Task: estimate the r²SCAN result for W2CoNiSi2 (space group Ama2).
Answer: rigidity modulus 166 GPa and Young's modulus E 419 GPa

Task: estimate the r2SCAN+rVV10 result for AcBaTeF3 (space group No. 129).
Answer: atomic volume 22.6 A^3/atom

Task: estimate the r2SCAN linear response, mean field result for Ru2Cu3LiO6 (space group No. 12).
Answer: T_N^MFA (linear response) 392 K

Task: estimate the HSE06 result for AuRb6O2I (space group No. 225).
Answer: calculated bandgap 1.70 eV

Q: What does r2SCAN+U give for VCoF8 (space group No. 4)?
A: The crystallographic density D_x is 3.19 g/cc and the decomposition energy (negative if stable) is 6 meV atom⁻¹.

Q: What does r²SCAN give for Na3As-type Na3Sb?
A: The net magnetization is 0.00 μ_B/atom.

Task: estimate the r²SCAN result for ReFe2ZnO6 (space group No. 146).
Answer: crystallographic density D_x 7.26 g/cc, decomposition energy (negative if stable) 82 meV atom⁻¹ and atomisation energy per atom 5.12 eV/atom

Task: estimate the r²SCAN result for CdHg4Pb2F10 (space group No. 129).
Answer: ΔE_f -1.95 eV/atom

Task: estimate the r²SCAN result for V3AgS6 (space group No. 2) (remark: the magnetic order is undecided).
Answer: net magnetization 0.40 μ_B/atom

Q: What does r²SCAN give for MoTiB2 (space group No. 38)?
A: The rigidity modulus is 226 GPa and the Young's modulus E is 533 GPa.

Q: What does r²SCAN give for Pd2BaGe2 (space group No. 139)?
A: The crystallographic density D_x is 7.38 g/cc, the decomposition energy (negative if stable) is 29 meV atom⁻¹, the atomisation energy per atom is 4.29 eV/atom and the electronic DOS g(E_F) is 0.55 per eV per atom.

Task: estimate the r2SCAN+rVV10 result for ThPbOS2 (space group No. 129).
Answer: ΔE_f -2.26 eV/atom

Q: What does r2SCAN+U give for Fe3LiO2F6 (space group No. 113)?
A: The maximum magnetic moment on an individual atom is 4.03 μB, the magnetisation μ_0M is 0.00 T and the FM stabilisation energy against the most favourable competing order is -150 meV per magnetic atom.

Q: What does HSE06 give for Ba2TmNbO6 (space group Fm-3m) (remark: 4f levels left out)?
A: The calculated bandgap is 4.50 eV.

Task: estimate the r2SCAN+rVV10 result for AlBaGe (space group No. 187).
Answer: ΔE_f -0.59 eV/atom

When InAgTe2 (I-42d) is measured, the cohesive energy is 2.68 eV per atom (heat of atomization). When InAgTe2 (chalcopyrite, I-42d) is measured, the density is 6.12 g/cm³ (X-ray).
Task: estimate the r²SCAN result for InAgTe2 (space group No. 164).
Answer: crystallographic density D_x 7.17 g/cc, decomposition energy (negative if stable) 155 meV atom⁻¹, atomisation energy per atom 2.67 eV/atom and electronic DOS g(E_F) 0.32 per eV per atom

Task: estimate the r2SCAN+rVV10 result for HgSc2Se4 (space group P-3m1).
Answer: incompressibility 43 GPa

Q: What does DD-r2SCANH with spin-orbit coupling give for NbRhO4 (space group No. 113)?
A: The calculated bandgap is 2.44 eV.

Q: What does r2SCAN+rVV10 give for ThSbI (space group No. 216)?
A: The crystallographic density D_x is 7.44 g/cc, the decomposition energy (negative if stable) is 374 meV atom⁻¹ and the atomisation energy per atom is 4.42 eV/atom.

Task: estimate the r²SCAN result for TlOF (space group No. 70).
Answer: atomic volume 14.2 A^3/atom

In experiments on CuSbS2 (Pnma), the volume is 20.70 Å³/atom (diffraction).
Q: What does r2SCANh give for chalcostibite CuSbS2?
A: The atomic volume is 21.0 A^3/atom.

Task: estimate the r²SCAN result for ordered In0.2Al0.8As (space group No. 4).
Answer: crystallographic density D_x 4.16 g/cc, decomposition energy (negative if stable) 8 meV atom⁻¹ and atomisation energy per atom 3.68 eV/atom

Q: What does PBE give for Mn3CsTe4 (space group No. 3)?
A: The crystallographic density D_x is 4.43 g/cc, the decomposition energy (negative if stable) is 24 meV atom⁻¹, the atomisation energy per atom is 3.15 eV/atom and the electronic DOS g(E_F) is 0.55 per eV per atom.

Q: What does r2SCAN+rVV10 give for HgTl2Se4 (space group No. 31)?
A: The ΔE_f is -0.24 eV/atom.

Q: What does r2SCAN+rVV10 give for VAgLi2O4 (space group No. 121)?
A: The atomic volume is 11.6 A^3/atom.

Task: estimate the r²SCAN result for InAg2Lu2 (space group No. 127).
Answer: atomic volume 22.5 A^3/atom

Q: What does r2SCAN+U give for Co2OCl2 (space group Fddd)?
A: The calculated bandgap is 2.82 eV.

Experimentally, TiMnO3 (R-3) has a volume of 10.89 Å³/atom (diffraction).
Task: estimate the HSE06 result for pyrophanite (TiMnO3) (space group No. 148).
Answer: atomic volume 10.8 A^3/atom

Q: What does HSE06 give for ScAgCs2Cl6 (space group No. 225)?
A: The calculated bandgap is 4.92 eV.

When Ge5F12 (P21/c) is measured, the volume is 15.12 Å³/atom (diffraction).
Q: What does r2SCAN+rVV10 give for Ge5F12 (space group No. 14)?
A: The atomic volume is 14.2 A^3/atom.

Task: estimate the r²SCAN result for Fe2MgAs2 (space group No. 13).
Answer: crystallographic density D_x 5.34 g/cc, atomisation energy per atom 3.60 eV/atom and electronic DOS g(E_F) 0.292 per eV per atom

Task: estimate the r2SCAN+rVV10 result for LaSrI4 (space group No. 15).
Answer: net magnetization 0.00 μ_B/atom